Computed values

## barium cobalt niobium oxide (BaCoNb2O8) (P-1)
r2SCAN+U results
band gap pressure coefficient: -67.3 meV/GPa
calculated derivative of the band gap with respect to ln V: 2.44 eV
calculated dE_g^dir/d ln V: 2.44 eV
slope of ln(magnetic moment) vs. ln(volume): 0.20
K: 36.3 GPa

## C10H18CoN2O8 (P21/c)
r2SCAN+rVV10 results
band gap pressure coefficient: -23.4 meV/GPa
calculated derivative of the band gap with respect to ln V: 0.45 eV
calculated dE_g^dir/d ln V: 0.12 eV
slope of ln(magnetic moment) vs. ln(volume): -0.02
K: 19.3 GPa

## Ca2PF (Pmmn)
r2SCAN results
band gap pressure coefficient: -32.5 meV/GPa
calculated derivative of the band gap with respect to ln V: 1.93 eV
calculated dE_g^dir/d ln V: 1.87 eV
K: 59.3 GPa

## C4H4N2NiO10V4 (Cmcm)
r2SCAN+rVV10 results
band gap pressure coefficient: -6.6 meV/GPa
calculated derivative of the band gap with respect to ln V: 0.44 eV
calculated dE_g^dir/d ln V: -0.14 eV
slope of ln(magnetic moment) vs. ln(volume): 0.12
K: 66.9 GPa

## Sb2S3 (P21/m)
r2SCAN+rVV10 results
band gap pressure coefficient: -80.3 meV/GPa
calculated derivative of the band gap with respect to ln V: 2.03 eV
calculated dE_g^dir/d ln V: 0.52 eV
K: 25.3 GPa
measured: Sb2S3 (Pnma): pressure slope of the gap -70 meV/GPa, bulk modulus 27.2 GPa (300 K, synchrotron powder XRD)

## Ti3NbV2P6O24 (R3)
r2SCAN+U results
band gap pressure coefficient: -15.9 meV/GPa
calculated derivative of the band gap with respect to ln V: 2.12 eV
calculated dE_g^dir/d ln V: 2.16 eV
slope of ln(magnetic moment) vs. ln(volume): 0.33
K: 134 GPa

## C12H14N2O3 (P-1)
r2SCAN+rVV10 results
band gap pressure coefficient: -67.7 meV/GPa
calculated derivative of the band gap with respect to ln V: 0.88 eV
calculated dE_g^dir/d ln V: 0.92 eV
K: 12.9 GPa

## strontium calcium manganese oxide (Sr3CaMnO6) (R-3c)
r2SCAN+U results
band gap pressure coefficient: 32.0 meV/GPa
calculated derivative of the band gap with respect to ln V: -3.62 eV
calculated dE_g^dir/d ln V: -2.89 eV
slope of ln(magnetic moment) vs. ln(volume): 0.35
K: 113 GPa